First-principles data

Formula & Space group & Case & Theory & Formation enthalpy [eV/atom] & expt. \\
\hline
manganese nickel palladium nitride Mn6NiPdN2 & No. 123 & - & DFT-r2SCAN & -0.45 & - \\
FeCo3 intermetallic & No. 187 & - & revTPSS & 0.06 & - \\
Bi4MnFe3O12 & P1 & - & r2SCAN+U & -1.56 & - \\
vanadium oxide V6O11 & No. 2 & - & r2SCAN+U & -2.49 & formation enthalpy = -4099 kJ/mol (powder, 298.15 K, combustion calorimetry) \\
V3Cr2Ga intermetallic & No. 164 & - & DFT-PBEsol & -0.15 & - \\
Cu2ZnSiTe2Se2 & No. 5 & - & r2SCAN+rVV10 & -0.33 & - \\
lanthanum thorium silicide La3Th3Si4 & No. 38 & - & DFT-r2SCAN & -0.65 & - \\
lanthanum platinum boride La2Pt8B & No. 38 & - & DFT-r2SCAN & -0.91 & - \\
CuZn2AlS4 & I-42m & - & DFT-r2SCAN & -0.98 & - \\
Pt7Cu intermetallic & No. 225 & - & DFT-r2SCAN & -0.08 & - \\
Hf7SiO16 & P1 & - & DFT-HSE06 & -3.46 & - \\
PON9 & No. 14 & - & HSE06+D3 & 0.30 & - \\
Nb2GaC MAX phase & - & - & DFT-r2SCAN & -0.60 & - \\
Lu2BeSi & P21/m & - & DFT-r2SCAN & -0.51 & - \\
sodalite-type Ca4Al6O12S & No. 217 & - & DFT-r2SCAN & -3.24 & - \\
Hf2Zr6Pd3Ag intermetallic & No. 123 & - & DFT-r2SCAN & -0.40 & - \\
V4Al2CN & No. 164 & - & DFT-r2SCAN & -0.72 & - \\
copper indium tin selenide CuInSnSe4 & No. 82 & - & r2SCAN+rVV10 & -0.48 & - \\
α-GeTe & R3m & - & r2SCANh & -0.02 & formation enthalpy = -7.8 kcal/mol (298 K) \\
platinum silicide Pt2Si3 & No. 15 & spin polarisation off & DFT-r2SCAN & -0.54 & - \\
HfZrSeS5 & No. 6 & - & DFT-r2SCAN & -1.37 & - \\
CuV5O12 & C2 & - & DFT-HSE06 & -2.28 & - \\
ZrP2Se6 & R3 & - & r2SCAN+rVV10 & -0.59 & - \\
indium arsenide InAs & - & - & r2SCAN+rVV10 & -0.36 & formation enthalpy = -58.601 kJ/mol (298 K) \\
GeTe2 & No. 72 & - & rev-vdW-DF2 & 0.06 & - \\
Ti2Sn3 intermetallic & No. 64 & - & DFT-r2SCAN & -0.30 & - \\
La3SbN2 & No. 11 & - & r2SCAN+rVV10 & -1.40 & - \\
β-BaHf(PO4)2 & - & - & DFT-r2SCAN & -3.10 & - \\
TlSc4S3 & P63/mmc & - & DFT-r2SCAN & -1.69 & - \\
YCoSn intermetallic & No. 62 & - & DFT-r2SCAN & -0.50 & - \\
titanium niobium nitride Ti4NbN4 & No. 87 & - & DFT-r2SCAN & -1.71 & - \\
potassium sodium selenide KNaSe3 & No. 36 & - & DFT-r2SCAN & -0.86 & - \\